Computed values

- orthorhombic HfSnO₄ in Cmmm: HSE06@PBE theoretical min. direct gap 3.925 eV
- BaWO4 in I41/amd, (110) surface, 11.3 Å film: r2SCAN theoretical min. direct gap 4.680 eV
- Ge₂N₂O, (110) film, ≈9 Å thick, N → As substitution at the outermost N sites: PBE theoretical min. direct gap 0.389 eV
- orthorhombic TiWO₅ (100) in Pmn2₁, t_film = 5.7 Å: PBE theoretical min. direct gap 2.481 eV
- Cd4HgS5 in R3m, (11-20) surface, 4.2 Å film: PBE theoretical min. direct gap 1.866 eV
- MoSeTe in R3m: HSE06@PBE theoretical min. direct gap 1.840 eV
- orthorhombic Au₂O₃ (010) in Fdd2, t_film = 9.6 Å: PBEsol theoretical min. direct gap 0.247 eV
- scotlandite (PbSO₃): HSE06@PBE theoretical min. direct gap 4.432 eV
- IrSbS in Pmn21, (100) surface, 7.7 Å film: HSE06 (remark: doubtful: the step to a band edge, which was taken from another method's bands, may not hold here) theoretical min. direct gap 0.294 eV
- β-SiC (110), 15.4 Å thick hydrogen-passivated film: PBE0@PBE theoretical min. direct gap 3.271 eV; vs expt.: bulk SiC (3C, F-43m): smallest direct gap = 6.0 eV (298 K)
- ThAgPO, (100) film, around 8 Å in thickness, indices relative to the ordered structure's axes, outermost Th exchanged for Hf: PBEsol theoretical min. direct gap 0.351 eV
- GaAlSb2 in Cm: HSE06@PBE theoretical min. direct gap 1.057 eV
- rhombohedral Bi₂Te₃ in R3̄m, sheet, 2L: HSE06@PBE theoretical min. direct gap 0.869 eV; vs expt.: bulk Bi2Te3 (R-3m): smallest direct gap = 0.18 eV
- chalcopyrite AgGaSe₂ (110), t_film = 4.2 Å: PBE0@PBE theoretical min. direct gap 4.086 eV; vs expt.: bulk AgGaSe2 (I-42d): band gap = 1.83 eV (polycrystal, 10 K, photoluminescence)
- 2H-SnS2 in P-3m1, sheet, 1 layer: B3LYP theoretical min. direct gap 3.027 eV; vs expt.: bulk SnS2 (CdI2 type, P-3m1): smallest direct gap = 2.88 eV (single crystal, forbidden direct transitions, optical absorption)
- monoclinic SnGeSe₂ in P2₁/m: LDA theoretical min. direct gap 0.711 eV
- Si3GeC2O4 in C2, sheet, 2 layers: HSE06@PBE theoretical min. direct gap 3.106 eV
- tetragonal rutile SnO₂ (100), t_film = 7.2 Å: LDA theoretical min. direct gap 1.707 eV; vs expt.: bulk SnO2 (P42/mnm): band gap = 3.5 eV (approximate)
- LiCuHf2Se5 in Cmcm, sheet, 1 layer: HSE06 theoretical min. direct gap 1.159 eV
- chalcopyrite ZnSnAs2 in I-42d: r2SCAN theoretical min. direct gap 0.327 eV; vs expt.: band gap = 0.7 eV (polycrystal, thermal gap from Arrhenius slope of high-temperature conductivity)
- cubic diamond (C), (111) surface plane, 10.3 Å thick hydrogen-passivated film: optB88-vdW (remark: doubtful) theoretical min. direct gap 4.650 eV; vs expt.: bulk C (diamond, Fd-3m): smallest direct gap = 7.3 eV (298 K)
- monoclinic InSb₃SeTe₅ in Pm, sheet, layer count 1: PBE+D3(BJ) theoretical min. direct gap 0.825 eV
- orthorhombic CsI₃ (001) in Pnma, t_film = 5.0 Å: HSE06@PBE theoretical min. direct gap 3.022 eV; vs expt.: bulk CsI3 (Pnma): band gap = 1.79 eV (single crystal)
- cubic ZnTe (110) in F4̄3m, t_film = 8.5 Å: HSE06@PBE theoretical min. direct gap 2.860 eV; vs expt.: bulk ZnTe (cubic, F-43m): band gap = 2.26 eV (300 K)
- rhombohedral InSe in R3m, sheet, 2L: PBEsol+D3 theoretical min. direct gap 1.056 eV; vs expt.: bulk InSe (rhombohedral, R3m): smallest direct gap = 1.35 eV
- orthorhombic AgAlO₂ (010), t_film = 6.9 Å: HSE06@PBE theoretical min. direct gap 2.585 eV
- Ga4AlPAs4 in Imm2, (100) surface, 4.0 Å film: HSE06@PBE theoretical min. direct gap 2.408 eV
- rhombohedral In₂SeS in R3m, sheet, 3L: LDA theoretical min. direct gap 0.826 eV
- monoclinic InTaO₄: HSE06@PBE theoretical min. direct gap 5.664 eV
- ZrO₂, (010) film, ≈10 Å thick, O → S substitution at the outermost O sites: HSE06@PBE theoretical min. direct gap 3.695 eV
- Hf2ZrSe6 in C2/m, sheet, 2 layers: PBE0@PBE theoretical min. direct gap 2.023 eV
- trigonal MgCdTe₂ (112̄0) in P3m1, t_film = 9.1 Å: PBE theoretical min. direct gap 2.188 eV